First-principles data

Compound  Space group  Case  Theory  Remark  Result  expt.
Cu3Ba2S5  Cmmm  -  PBEsol+DMFT  -  maximum dynamically screened moment of a d shell in the paramagnetic state 0.030 Bohr magnetons; largest instantaneous d-electron local moment 0.483 Bohr magnetons; mass enhancement m*/m 1.007  -
CdPd  Pmma  -  PBEsol  -  mean density of states in a window of roughly ±0.4 eV centred on EF 0.325 states/eV per atom; direction-averaged Drude plasma frequency 7.237 eV; orientationally averaged ρλ figure of merit 10.15 10⁻¹⁶ Ω m²  -
CuInPd  P21/m  -  HSE06  doubtful: it includes the strain energy of another functional's geometry  formation energy -0.44 eV/atom  -
AlInSrSe4  P4/nbm  -  r2SCAN+D3(BJ)-ATM  -  directionally averaged hole effective mass (harmonic mean) 0.837 m₀; maximum zone-centre phonon frequency ω_max of the modelled cell 383.9 1/cm  -
AgTi  P4/mmm  -  EAM (force field)  -  atomic volume 17.7 Å³/atom  volume 17.17 Å³/atom (diffraction)
Sc2Cu3Ga  R-3m  -  LDA  -  mean density of states in a window of roughly ±0.2 eV centred on EF 0.725 states/eV per atom  -
NiYSi  P63/mmc  -  PET-OMat-S (machine-learned potential)  -  lowest optical phonon frequency at Γ (imaginary shown as negative) 104.2 1/cm  -
InCdCsBr2Cl4  C2  -  r2SCAN  without LO-TO splitting  highest Γ-point phonon frequency 259 1/cm  -
LaPtNAs  P4/nmm  -  optB86b-vdW  -  atomic volume 18.1 Å³/atom  -
PdSr2Se  R-3m  -  r2SCAN  -  formation energy -1.36 eV/atom  -
Cd2CaCs2S4  C2/m  +1.2% axial strain in the [100] direction  r2SCAN  -  E_strained − E_unstrained 0.513 meV/atom; σ (uniaxial, tension positive) 0.463 GPa  -
CdAg  P4/nmm  on the lattice of AuAg  r2SCAN  -  resistivity ρ at 300 K 3.2 uOhm cm  unstrained CdAg (Pm-3m): resistivity 6.6 μΩ cm (298 K)
PbSrSSe  R3m  -  mTASK  -  directionally averaged hole effective mass (harmonic mean) 0.394 m₀  -
CuYGe  P63mc  -  HSE06  -  calculated band gap 0.00 eV  -
RuIr2Ba  R3m  -  PBEsol  -  bulk elastic modulus 113 GPa  -
CaCd2Zn2Te5  R3m  -  PBEsol  without LO-TO splitting  highest Γ-point phonon frequency 230 1/cm  -
MoNb2O8  Cmm2  -  PET-OMat-S (machine-learned potential)  -  lowest optical phonon frequency at Γ (imaginary shown as negative) -259.3 1/cm  -
BiK2LiF6  R-3  -  PET-MAD-S 1.6 (machine-learned potential)  without LO-TO splitting  highest Γ-point phonon frequency 471 1/cm  -
rock-salt gallium monophosphide  Fm-3m  -  LDA  -  atomic volume 16.1 Å³/atom  GaP (F-43m): volume 20.24 Å³/atom (diffraction)
HfTiNi2W2  Imm2  -  r2SCAN  -  lowest optical phonon frequency at Γ (imaginary shown as negative) 33.75 1/cm  -
CClF3  Cmc21  at 4 GPa  r2SCAN+D3(BJ)-ATM  -  calculated Eg (direct) 7.205 eV  -
TlAg2NaCl6  R3  -  GW (G0W0 from r2SCAN)  -  calculated Eg (direct) 2.496 eV  -
Cu3AsS4  Pmn21  +1% biaxial strain in the (100) plane  MACE-MPA-0 (machine-learned potential)  -  E_strained − E_unstrained 1.292 meV/atom; average in-plane stress (tensile positive) 1.111 GPa  -
InGa2Se2  R3m  -  SG4  -  atomic volume 21.8 Å³/atom  -
Sc2MoAl2Ga  C2/m  -  PBEsol  -  mean density of states in a window of roughly ±0.4 eV centred on EF 0.724 states/eV per atom; VRH shear modulus G 68.68 GPa; Hill-averaged Young's modulus 171.4 GPa; maximum zone-centre phonon frequency ω_max of the modelled cell 432.6 1/cm; E_mix (ref. Sc2MoAl3 and Sc2MoGa3, both R-3m) -7.987 meV/atom; νH 0.248  -
ZrRuBr6  P31m  -  rVV10  without LO-TO splitting  highest Γ-point phonon frequency 242 1/cm  -
Ga2TeSe  R3m  +1.5% biaxial strain in the (0001) plane  HSE06+D3  -  calculated band gap 1.03 eV  GaTe0.5Se0.5 (alloy, monoclinic, C2/m): band gap 1.8 eV (nanostructure, photoluminescence)
SrCaSb4  P-1  -0.5% biaxial strain in the (001) plane  r2SCAN  -  atomic volume 30.9 Å³/atom  -
Zn2AuBa  R-3m  using the BaPdZn2 cell parameters  MACE-MPA-0 (machine-learned potential)  -  lowest optical phonon frequency at Γ (imaginary shown as negative) 15.78 1/cm  -
Au2MgO4  I41/a  -  LDA  -  calculated band gap 1.53 eV  -
ScTaGa  P4/nmm  -  HSE06  doubtful  mean density of states in a window of roughly ±0.2 eV centred on EF 0.309 states/eV per atom  -
CuMoO4-III  P-1  -3% biaxial strain in the (010) plane  LDA  not the ground state  magnetic moment per atom 0.00 μ_B/atom  -